Calculated properties

Within DFT-LDA, Ba1 Si1 Sn1 Zn2 [I4mm] is found to have an electronic density of states near the Fermi level (within about 0.2 eV) of 0.227 states/eV per atom.
Mo1 Ta2 W1 [Fm-3m] was studied in DFT (PBEsol), where its electronic density of states near the Fermi level (within about 0.2 eV) equals 0.675 states/eV per atom and its Fermi-surface average of vF equals 7.149 10⁵ m/s.
Within DFT-LDA, Ba1 Cu3 O4 [Cmmm] (+4.5% [001] uniaxial strain, lateral dimensions fixed) is found to have an electronic density of states near the Fermi level (within about 0.2 eV) of 0.401 states/eV per atom and a highest spin magnetic moment among all atomic sites of 0.000 Bohr magnetons.
Hf1 Nb1 Rh6 [P4/mmm] was studied in r2SCAN+SOC, where its electronic density of states near the Fermi level (within about 0.2 eV) equals 0.602 states/eV per atom.
Experiment gives unstrained FeB (Pnma) an ordered moment of 1.1 μB (for Fe, 4 K, magnetisation). FeB [Cmcm] (+6.75% shear strain between [100] and [001]) was studied in DFT (r2SCAN), where its electronic density of states near the Fermi level (within about 0.2 eV) equals 0.476 states/eV per atom, its Fermi-surface average of vF equals 3.821 10⁵ m/s, its spin polarization near the Fermi level equals -47.52 %, its highest spin magnetic moment among all atomic sites equals 2.029 Bohr magnetons, its energy relative to the unstrained structure equals 24.15 meV atom⁻¹ and its shearing stress (τ) equals 14.15 GPa.
Within DFT (PBEsol), Sc1 Zn6 Zr1 [P-6m2] (keeping the YZrZn6 lattice) is found to have an electronic density of states near the Fermi level (within about 0.2 eV) of 0.451 states/eV per atom.
MgYScCo2 [I-4m2] was studied in DFT (PBEsol), where its electronic density of states near the Fermi level (within about 0.2 eV) equals 0.574 states/eV per atom, its polycrystalline shear modulus in the Voigt-Reuss-Hill approximation equals 33.22 GPa, its isotropic Young's modulus in the Voigt–Reuss–Hill (VRH) scheme equals 88.74 GPa, its elastic constant C11 equals 118.5 GPa, its elastic constant C12 equals 76.66 GPa and its elastic constant C13 equals 64.78 GPa.
Within r2SCAN+D3(BJ), Hf1 La2 N1 [Immm] is found to have an electronic density of states near the Fermi level (within about 0.2 eV) of 0.748 states/eV per atom and a Fermi-surface average of vF of 3.446 10⁵ m/s.
Within hybrid DFT (HSE06), Cu3 Hf1 S4 [I-42m] is found to have an electronic density of states near the Fermi level (within about 0.2 eV) of 0.665 states/eV per atom.
Al1 Cu1 Zn2 [Pmm2] was studied in hybrid DFT (HSE06), where its electronic density of states near the Fermi level (within about 0.2 eV) equals 0.203 states/eV per atom and its Fermi-surface average of vF equals 9.960 10⁵ m/s.
Within DFT-LDA, Al1 In2 P2 Sb1 [P3m1] is found to have an electronic density of states near the Fermi level (within about 0.2 eV) of 0.053 states/eV per atom.
Se1 Te1 V1 [P3m1] was studied in mBEEF, where its electronic density of states near the Fermi level (within about 0.2 eV) equals 0.573 states/eV per atom, its Fermi-surface average of vF equals 2.492 10⁵ m/s, its spin polarization near the Fermi level equals 73.15 % and its highest spin magnetic moment among all atomic sites equals 1.711 Bohr magnetons.